Calculated properties

1. triclinic Cd1 Mg2 O4 Zn1 (P-1, no. 2): vdW-DF (remark: doubtful: it includes the strain energy of another functional's geometry) ΔEf -2.07 eV atom⁻¹
2. trigonal Cd1 Sb4 Te7 (P-3m1, no. 164), using the MgSb4Te7 cell parameters: HSE06 calculated Eg^dir 0.504 eV
3. hexagonal Nb3 Ni2 (P63/mmc, no. 194), under +1.12% shear between [11-20] and [0001]: r2SCAN D(E) averaged from about 0.2 eV below to about 0.2 eV above EF 1.107 states/eV per atom, energy relative to the unstrained structure 0.476 meV/atom, shear stress component 0.813 GPa
4. La2Sn2Ge (Cmcm): MACE-MPA-0 (machine-learned potential) ΔEf -0.68 eV atom⁻¹
5. C16H4Br4N4 (P-1), +2.4% biaxial strain in the (100) plane: vdW-DF2 harmonic average of the effective mass of holes over crystal directions 1.718 mₑ
6. cubic Ba2 Bi1 O6 Ru1 (Fm-3m, no. 225): r2SCAN (remark: not the ground state) CBM effective mass 1.72 mₑ
7. B2 iron monosilicide, uniaxial [001] strain of -1%: HSE06 D(E) averaged from about 0.2 eV below to about 0.2 eV above EF 0.047 states/eV per atom, energy relative to the unstrained structure 1.678 meV/atom, stress along the uniaxial loading direction (positive for tension) -5.457 GPa
8. Ni3Cu5 (P4mm): EAM (force field) (remark: without LO-TO splitting) top zone-centre optical mode 267 cm⁻¹
9. rhombohedral Cu3 K2 P2 Rb1 (R-3m, no. 166): HSE06 volume 24.4 Å³/atom
10. cubic Hg1 In7 (Fm-3m, no. 225): HSE12s calculated band gap 0.00 eV
11. trigonal Al2 Fe7 (P-3m1, no. 164): PBEsol volume 11.3 Å³/atom
12. titania(B) (C2/m, no. 12), uniaxial [100] strain of +0.5%: r2SCAN length of lattice vector a 12.27 Å, lattice parameter b 3.737 Å, unit-cell parameter c 6.555 Å, calculated density 3.692 g/cm³, average nearest-neighbor distance ⟨dNN⟩ 1.856 Å, smallest first-neighbour distance of oxygen 1.770 Å; vs expt.: TiO2 (C2/m): a = 12.179, b = 3.741, c = 6.525 Å (powder, diffraction, on the paper's own axes); unstrained TiO2 (TiO2(B), monoclinic, C2/m): density = 3.73 g/cm³